Calculated properties

| crystal | space group | case | method | volume [Å³/atom] | expt. |
|---|---|---|---|---|---|
| dipotassium tetrabromopalladate (K<sub>2</sub>PdBr<sub>4</sub>) | P4/mmm | - | PBE | 35.9 | volume 33.79 Å³/atom (diffraction) |
| ordered Cd<sub>0.5</sub>Hg<sub>0.5</sub>Se<sub>0.25</sub>Te<sub>0.75</sub> | Cm | - | RPBE | 36.6 | - |
| InGaP2 | P3m1 | -1.6% uniaxial strain along [0001] | GFN1-xTB (tight binding) | 24.0 | - |
| L10 CuNi | - | - | r2SCAN | 10.9 | - |
| TiMoSi4 | Amm2 | - | PBE | 14.3 | - |
| palladium nickel platinum germanide Pd<sub>2</sub>NiPtGe<sub>4</sub> | Pm | (001) biaxial strain, ε = -0.8% | LDA | 15.0 | - |
| RuCoPtSi6 | Imm2 | +1.5% biaxial strain in the (100) plane | PBE | 14.8 | - |
| vacancy-ordered double perovskite rubidium hexabromostannate(IV) | - | (110) biaxial strain, ε = +1% | PBE | 37.5 | - |
| scandium indium aluminum nitride ScInAlN<sub>3</sub> | C2/m | - | PBEsol | 10.7 | - |
| zirconium titanium nitride ZrTi<sub>6</sub>N<sub>7</sub> | R-3m | - | LAK | 10.2 | - |
| ordered Mg<sub>0.4</sub>Cd<sub>0.2</sub>Zn<sub>0.4</sub>O | R3m | R3m configuration, 20% heteroatomic pairs | SevenNet-l3i5 (machine-learned potential) | 13.2 | - |
| NiAg2Cu4 | I4mm | -4.5% biaxial strain in the (001) plane | EAM (force field) | 13.2 | - |